Crystal, Symmetry, System, Functional, Remark, Result, expt.
HgBeP, P6₃/mmc, -, r²SCAN, -, computed energy gap 0.00 eV, -
CdHg₄S₂Se₃, Imm2, -, PET-OMAD-S (machine-learned potential), -, E_f -0.27 eV/atom, -
La₄ScGa₃O₁₂, P-1, at the lattice parameters of La₄AlGa₃O₁₂, r²SCAN, -, bulk modulus K 221 GPa, -
In3GaAl2N6, P1, -, PET-MAD-S 1.6 (machine-learned potential), -, E_f -0.66 eV/atom, -
LaYCu₂Si₂, P-3m1, -, HSE, -, DOS within ~0.2 eV of EF 0.226 states/eV per atom, -
ScZrFeGe2, C2/m, -, GAM, -, average volume per atom 16.7 Å3/atom, -
Ti4ZnSiC2, P-6m2, -, PET-OMat-S (machine-learned potential), -, lowest zone-center optical phonon frequency (negative if imaginary) 90.40 cm-1, -
CuAgCdSiSe₂Te₂, C2, -, HLE16, -, electron band mass 0.17 m_e, -
CdNb₂O₆, C2/m, "(001) in-plane biaxial strain of -3.6%, no out-of-plane cell relaxation", GGA-PBEsol, -, median of the energy distribution of optical transitions 7.490 eV; E_strained − E_unstrained 34.30 meV per atom; mean in-plane stress σ∥ (positive = tensile) -11.99 GPa, -
UCo2In, Fm-3m, -, GGA-PBEsol, -, lowest zone-center optical phonon frequency (negative if imaginary) -95.06 cm-1, -
Sr₄Zr₃O₁₀, I4/mmm, -, r²SCAN, -, direction-averaged hole mass mh (harmonic mean) 1.388 m_e, -
beta-SnSe, -, "(001) biaxial strain, ε = +1.5%", r2SCAN+rVV10, -, average volume per atom 27.0 Å3/atom, unstrained SnSe (Fm-3m): volume = 27.27 Å³/atom (diffraction)
orthorhombic NiGe, -, -, r²SCAN, -, unit cell dimension a 5.326 angstrom; b lattice parameter 3.433 angstrom; cell length c 5.807 angstrom; mass density 8.213 g cm⁻³; mean nearest-neighbour (NN) spacing 2.324 angstrom; minimum first-shell coordination distance d_min of Ni 2.324 angstrom, "a = 5.381, b = 3.428, c = 5.811 Å (diffraction, on the paper's own axes)"
Sr2SiO4, I4/mmm, -, r²SCAN, -, electron band mass 0.54 m_e, -
CoNi₂Sb₈, P-1, -, BEEF-vdW, -, DOS within ~0.4 eV of EF 0.477 states/eV per atom, -
TaW₃S₇Te, P3m1, -1.5% strain applied along the [11-20] axis, r2SCAN+D3(BJ), -, mean lateral strain ε_lat 0.273 %, -
Na2MgSiS4, I-42m, -, GGA-PBEsol, -, stiffness matrix element C13 15.30 GPa; stiffness matrix element C33 114.4 GPa; stiffness matrix element C44 8.30 GPa; polycrystalline Poisson's ratio ν (Hill average) 0.321; longitudinal acoustic velocity (polycrystalline average) 4.757 km s⁻¹; transverse sound velocity vt of the polycrystalline aggregate 2.442 km s⁻¹, -
Na₂InBO₄, I-4, -, HSE, -, average volume per atom 11.9 Å3/atom, -
LuAlB₂O₆, R-3, "(0001) biaxial strain, ε = +2.4%", MACE-MPA-0 (machine-learned potential), -, average volume per atom 9.8 Å3/atom, -
Gd2CN2O2, P-3m1, +1.6% biaxial strain in the (0001) plane, r²SCAN, -, highest spin moment of any atom 6.754 Bohr magnetons; E_strained − E_unstrained 4.155 meV per atom; mean in-plane stress σ∥ (positive = tensile) 3.105 GPa, -
Al₆GaP₄As₃, R3m, "(0001) in-plane biaxial strain of +1.6%, no out-of-plane cell relaxation", r²SCAN, -, electron band mass 0.35 m_e, -
La₂GeBr₂, P-3m1, sheared by +1.12% between the [1-100] and [11-20] axes, PBEsol+D3(BJ), -, computed energy gap 0.26 eV, -
BiS₂, C2/c, -, r²SCAN, doubtful, direction-averaged hole mass mh (harmonic mean) 0.561 m_e, -
Ge₄Sb₂S₇, R-3m, -3% strain applied along the [1-100] axis, r2SCAN+rVV10, -, computed energy gap 0.20 eV, -
Ba3Sc2HfO9, P-3m1, "+1% biaxial strain in the (0001) plane, other dimensions held", MVS, -, computed energy gap 0.00 eV, -
NaLiCa₂Br₆, R3, -, GGA-PBEsol, -, electron band mass 0.33 m_e, -
Sb₈Se₉, R-3m, "(0001) biaxial strain, ε = +2%", r2SCAN+D3(BJ), -, lattice strain Δd/d0 of the (0001) planes -2.623 %, -
wolframite-type MgWO4, P2/c, -0.5% biaxial strain in the (001) plane, BLYP, -, electron band mass 2.35 m_e, -
Ca₂PdAu₃In₂, P3m1, -, GGA-PBEsol, -, average volume per atom 21.2 Å3/atom, -
Co₃Ag₄Cu₅, P3m1, -, r2SCAN+rVV10, -, computed energy gap 0.00 eV, -
Ba₂Ag₄InSn₃, P-4m2, -, HSE, -, lowest zone-center optical phonon frequency (negative if imaginary) 27.63 cm-1, -
AlMo₅, Cmmm, -, SevenNet-l3i5 (machine-learned potential), -, average volume per atom 15.7 Å3/atom, -